DFT results

LiHgCl<sub>3</sub> (lithium mercury chloride) in Pm-3m, No. 221; TPSS; density of states within about 0.2 eV of the Fermi level 0.059 states/eV per atom
Pb3GeSn2 in Imm2, +1.5% biaxial strain in the (010) plane; r²SCAN; density of states within about 0.2 eV of the Fermi level 0.175 states/eV per atom; energy relative to the unstrained cell 3.189 meV/atom; mean in-plane stress, positive in tension 1.046 GPa
MoAsI in R3m, No. 160, +2% uniaxial strain along [1-100]; LDA; density of states within about 0.2 eV of the Fermi level 0.250 states/eV per atom; mean Fermi velocity 3.475 10⁵ m/s; energy relative to the unstrained cell 3.749 meV/atom; uniaxial stress, positive in tension 2.623 GPa
intermetallic TiPdZn<sub>2</sub> in Fm-3m, No. 225, +1.6% uniaxial strain along [110]; revPBE; density of states within about 0.2 eV of the Fermi level 0.506 states/eV per atom; mean Fermi velocity 3.101 10⁵ m/s
CaLaPd<sub>4</sub>Ge<sub>4</sub> (calcium lanthanum palladium germanide) in C2/m, No. 12, +3% uniaxial strain along [010]; GGA-PBEsol; density of states within about 0.2 eV of the Fermi level 0.521 states/eV per atom; energy relative to the unstrained cell 5.733 meV/atom; uniaxial stress, positive in tension 3.490 GPa
intermetallic MnBi in P6<sub>3</sub>/mmc, No. 194, -0.75% biaxial strain in the (11-20) plane; AM05; density of states within about 0.2 eV of the Fermi level 0.533 states/eV per atom; mean Fermi velocity 5.175 10⁵ m/s; spin polarisation near the Fermi level 0.21 %; largest spin moment on one atom 3.364 μB; energy relative to the unstrained cell 0.862 meV/atom; mean in-plane stress, positive in tension -0.819 GPa; vs experiment: MnBi (P63/mmc): ordered moment 3.9 μB (for Mn, at 5 K, by neutron diffraction, on a single crystal)
rutile MoO2 in P42/mnm, +1.2% uniaxial strain along [001]; GGA-PBE (remark: doubtful); density of states within about 0.2 eV of the Fermi level 0.269 states/eV per atom; spin polarisation near the Fermi level 73.83 %
intermetallic BaIrAgIn<sub>2</sub> in I4mm, No. 107, -1% uniaxial strain along [110]; GGA-PBEsol; density of states within about 0.2 eV of the Fermi level 0.574 states/eV per atom; energy relative to the unstrained cell 0.370 meV/atom; uniaxial stress, positive in tension -0.405 GPa
WC-type MoN in P-6m2, -2% biaxial strain in the (10-10) plane; GGA-PBEsol; density of states within about 0.2 eV of the Fermi level 0.508 states/eV per atom; mean Fermi velocity 6.546 10⁵ m/s; energy relative to the unstrained cell 20.75 meV/atom; mean in-plane stress, positive in tension -17.31 GPa
alpha-Co in P6<sub>3</sub>/mmc, No. 194; GGA-PBEsol; density of states within about 0.2 eV of the Fermi level 0.845 states/eV per atom; spin polarisation near the Fermi level -61.28 %; largest spin moment on one atom 1.645 μB; vs experiment: ordered moment 1.71 μB (powder, for Co)
MnP-type FeAs, +1.5% biaxial strain in the (001) plane; GGA-PBEsol (remark: doubtful); density of states within about 0.2 eV of the Fermi level 0.370 states/eV per atom; energy relative to the unstrained cell 5.261 meV/atom
intermetallic CoNiSn<sub>2</sub> in Pmma, No. 51; r²SCAN; density of states within about 0.2 eV of the Fermi level 0.589 states/eV per atom; spin polarisation near the Fermi level -22.82 %; largest spin moment on one atom 1.272 μB